DFT results

Within DFT-PBEsol, the CuPt-ordered InGaAs₂(112̄0) surface (space group R3m) (d_slab = 8.3 Å) is found to have a ⟨d_NN⟩ of 2.488 Å, a geometric slab thickness excluding atomic radii of 7.075 Å and a shortest interatomic distance of 2.434 Å. A sheet of MoSeTe (space group P3m1) (1 layer) was studied in rev-vdW-DF2 (remark: doubtful), where its valence band maximum below the vacuum level equals 5.72 eV. Experimentally, Pd (Fm-3m) has a work function of 5.12 eV (given as chemical potential of solid metal). Within DFT-PBEsol, the (001) surface of Pd (space group Fm-3m) (13.6 Å film) is found to have an electron work function of 5.24 eV. Within DFT (LDA), the hexagonal SnGe(112̄0) surface (space group P6₃/mmc) (d_slab = 6.2 Å) is found to have a density of states N(E) averaged over approximately E_F ± 0.2 eV of 0.651 states/eV per atom. A (001) film of TaC (about 9 Å thick, with Zr for the outermost Ta) was studied in DFT-PBEsol, where its ⟨d_NN⟩ equals 2.215 Å, its geometric thickness (center to center of the outermost atoms) equals 6.769 Å and its separation between a replacement atom and the closest atom in the rest of the thin film equals 2.209 Å. Within DFT (LDA), the orthorhombic Ca₂AgSi(010) surface (space group Amm2) (d_slab = 7.8 Å) is found to have a computed electronic band gap of 0.00 eV. A free-standing 2D crystal of hexagonal NbSe₂ (niobium diselenide) (space group P6₃/mmc) (number of layers: 4) was studied in optB88-vdW, where its density of states N(E) averaged over approximately E_F ± 0.2 eV equals 0.932 states/eV per atom. A neutral S vacancy in MoSBr (space group F-43m) (24-atom cell) was studied in DFT (LDA), where its computed max. energy gap near E_F equals 0.679 eV and its computed occupied-unoccupied gap equals 0.679 eV. Within DFT-r2SCAN, a neutral O interstitial in Sn3SiGe4 (space group Cm) (under -0.5% of biaxial strain in the (11-20) plane (on the ordered crystal's own axes), 32-atom cell, from the pure elements) (remark: doubtful: it includes the strain energy of another functional's geometry) is found to have a defect formation enthalpy ΔH_f of -2.62 eV. Neutral antisite In on the P sublattice (site 2 of 3) in triclinic In₄Ga₂P₃As₃ (space group P1) (24-atom simulation cell, with respect to the elemental phases) was studied in DFT (LDA) (remark: doubtful: it includes the strain energy of another functional's geometry), where its defect formation enthalpy ΔH_f equals 1.42 eV. Experimentally, WO3 (Pm-3m) has a = 3.772 Å (powder). Experimentally, WO3 (P21/c) has a density of 7.16 g/cm³ (specific gravity). ReO3-type tungstic oxide was studied in DFT-PBE, where its unit-cell parameter a equals 3.826 Å, its ρ equals 6.873 g/cm^3, its ⟨d_NN⟩ equals 1.913 Å and its mean nearest-neighbour (NN) distance of tungsten for a coordination number of 6 equals 1.913 Å. Within PET-OMAD-S (machine-learned potential), the orthorhombic Hg₃In(100) surface (space group Pmmn) (d_slab = 11.4 Å) is found to have a γ_surf of 0.30 J m-2. Within DFT-PBE, orthorhombic ScBiO₂Te (space group Fmm2) (-2% biaxial strain in the (110) plane, indexed on the ordered cell) is found to have a computed max. energy gap near E_F of 0.826 eV and a computed occupied-unoccupied gap of 0.826 eV. orthorhombic Y₃In₂N₅ (space group Immm) was studied in DFT-PBE, where its computed electronic band gap equals 1.47 eV. In experiments on In (tetragonal, I4/mmm), the work function is 4.12 eV. A (101̄0)-oriented surface of hexagonal In (indium) (space group P6₃/mmc) (d_slab = 8.7 Å) was studied in DFT-PBEsol, where its electron work function equals 4.09 eV. Experimentally, AgCl (Fm-3m) has an electron affinity of 3 eV. A (001)-oriented surface of chlorargyrite (silver(I) chloride) (d_slab = 16.9 Å) was studied in DFT-PBEsol, where its conduction band minimum below the vacuum level equals 4.37 eV.